Ru₂NbN₃ (space group P-3m1, #164)
functional: PBE
average volume per atom: 10.1 Å³/atom

kyanite (Al₂SiO₅), -3% strain applied along the [001] axis
functional: PBEsol
average volume per atom: 9.1 Å³/atom
expt.: unstrained Al2SiO5 (P-1): volume = 9.13 Å³/atom (diffraction)

LaAgOS (space group P3m1, #156)
functional: MACE-MPA-0 (machine-learned potential)
average volume per atom: 22.2 Å³/atom
expt.: LaAgOS (P4/nmm): volume = 18.74 Å³/atom (diffraction)

CsCl-type AuLi (space group Pm-3m)
functional: MS2
average volume per atom: 14.4 Å³/atom